DFT results

Compound; Space group; Case; Functional; Remark; Result; measured
rhombohedral GaSr₂SbO₆; R3̄, No. 148; -; DFT-HSE06; -; theoretical minimum direct band gap 3.42 eV; -
HoAl3(BO3)4; R32; -; DFT-HSE06; 4f levels left out; "theoretical minimum direct band gap 7.61 eV; bandgap calculated with spin–orbit coupling (SOC) 7.52 eV"; -
hexagonal In₄Se₃S; P6₃mc, No. 186; -; DFT-HSE06; -; theoretical minimum direct band gap 1.36 eV; -
Li3AsO4; Pmn21; -; DFT-HSE06; -; "theoretical minimum direct band gap 6.67 eV; density ρ 3.18 g/cm³; E_hull (compound itself excluded from the hull) -143 meV/atom"; density = 3.07 g/cm³ (orthorhombic, 288 K)
Ca2Nb2O7; Cmcm; -; r²SCANh; -; "theoretical minimum direct band gap 3.59 eV; bandgap calculated with spin–orbit coupling (SOC) 3.55 eV; density ρ 4.31 g/cm³; E_hull (compound itself excluded from the hull) 46 meV/atom"; Ca2Nb2O7 (phase not stated): band gap = 4.3 eV (powder), density = 4.39 g/cm³
monoclinic HfGe₂O₆; C2/c, No. 15; NM calculation; DFT-r2SCAN; -; theoretical minimum direct band gap 4.79 eV; -
monoclinic HfRbF₅; P2₁/c, No. 14; -; DFT-HSE06; -; "theoretical minimum direct band gap 9.13 eV; bandgap calculated with spin–orbit coupling (SOC) 9.08 eV"; -
rhombohedral MgCs₄Cl₆; R3̄c, No. 167; -; DFT-HSE06; -; "theoretical minimum direct band gap 6.06 eV; bandgap calculated with spin–orbit coupling (SOC) 6.00 eV"; -
tetragonal AlZn₂CuTe₄; I4̄2m, No. 121; -; DFT-HSE06; -; "theoretical minimum direct band gap 2.19 eV; bandgap calculated with spin–orbit coupling (SOC) 1.94 eV"; -
orthorhombic TaBiO₄; Pnna, No. 52; -; DFT-HSE06; -; theoretical minimum direct band gap 4.49 eV; TaBiO4 (P-1): band gap = 3.06 eV (powder, UV-vis diffuse reflectance)
Y2Ti3O9; Pnma; -; DFT-HSE06; -; theoretical minimum direct band gap 3.93 eV; -
triclinic Sb₂O₈STe; P1̄, No. 2; -; DFT-HSE06; -; theoretical minimum direct band gap 4.89 eV; -
monoclinic Cu₂TeSe₃; Cc, No. 9; -; DFT-HSE06; -; "theoretical minimum direct band gap 1.72 eV; density ρ 5.74 g/cm³; E_hull (compound itself excluded from the hull) 7 meV/atom"; -
tetragonal Zr₃Ba₄O₁₀; I4/mmm, No. 139; -; DFT-HSE06; -; theoretical minimum direct band gap 4.90 eV; -
orthorhombic GeSeS; I2₁2₁2₁, No. 24; -; DFT-HSE06; -; theoretical minimum direct band gap 3.00 eV; -
rhombohedral InAsF₆; R3̄, No. 148; -; DFT-HSE06; -; theoretical minimum direct band gap 4.69 eV; -
tetragonal HgCu₂O₄; I4₁/a, No. 88; -; r²SCAN+U; -; theoretical minimum direct band gap 0.50 eV; -
orthorhombic SnCdAg₂Te₂Se₂; Fmm2, No. 42; -; DFT-HSE06; -; theoretical minimum direct band gap 0.41 eV; -
Al4C2SeS; I-4; -; DFT-HSE06; -; "theoretical minimum direct band gap 2.29 eV; bandgap calculated with spin–orbit coupling (SOC) 2.25 eV"; -
tetragonal Cd₂SiS₄; I4̄2m, No. 121; -; r²SCAN+rVV10; -; theoretical minimum direct band gap 3.08 eV; -
Ga4AlSb5; Imm2; -; DFT-HSE06; -; "theoretical minimum direct band gap 1.11 eV; bandgap calculated with spin–orbit coupling (SOC) 0.87 eV"; Al0.2Ga0.8Sb (alloy, F-43m): band gap = 0.94 eV (300 K, cast ingot, p-type 8.6e17 to 2.8e18 cm-3, optical)
orthorhombic BeCdSe₂; Pna2₁, No. 33; -; DFT-HSE06; -; theoretical minimum direct band gap 2.86 eV; -
tetragonal Al₂ZnGeN₄; I4̄2m, No. 121; -; r²SCANh; -; "theoretical minimum direct band gap 4.19 eV; bandgap calculated with spin–orbit coupling (SOC) 4.18 eV; density ρ 4.77 g/cm³; E_hull (compound itself excluded from the hull) 12 meV/atom"; -
monoclinic Ca₆SeS₅; C2/m, No. 12; -; DFT-HSE06; -; "theoretical minimum direct band gap 3.95 eV; bandgap calculated with spin–orbit coupling (SOC) 3.25 eV; density ρ 2.81 g/cm³; E_hull (compound itself excluded from the hull) 5 meV/atom"; -
orthorhombic Ba₂CN₂F₂; Cmce, No. 64; -; DFT-HSE06; -; theoretical minimum direct band gap 4.70 eV; -
orthorhombic In₂Ba₄Te₂Se₅; Imm2, No. 44; -; DFT-HSE06; -; theoretical minimum direct band gap 2.26 eV; -
rhombohedral MoPr₆O₁₂; R3̄, No. 148; -; DFT-HSE06; 4f levels left out; "theoretical minimum direct band gap 3.51 eV; bandgap calculated with spin–orbit coupling (SOC) 3.45 eV"; -
Sc2O2S; P63/mmc; -; DFT-HSE06; -; theoretical minimum direct band gap 3.79 eV; -
Na2ZnGeO4; Pc; -; DFT-HSE06; -; "theoretical minimum direct band gap 4.62 eV; density ρ 3.84 g/cm³; E_hull (compound itself excluded from the hull) -25 meV/atom"; -
InSb-I; -; -; HSE06+D3; -; "theoretical minimum direct band gap 0.61 eV; density ρ 5.88 g/cm³; E_hull (compound itself excluded from the hull) -110 meV/atom"; band gap = 0.18 eV (zincblende, 298 K), density = 5.75 g/cm³ (zincblende, single crystal)
rhombohedral Al₂SbP; R3m, No. 160; -; DFT-HSE06; -; theoretical minimum direct band gap 1.11 eV; -
BiTa3O9; Pnma; -; DFT-HSE06; -; theoretical minimum direct band gap 4.15 eV; -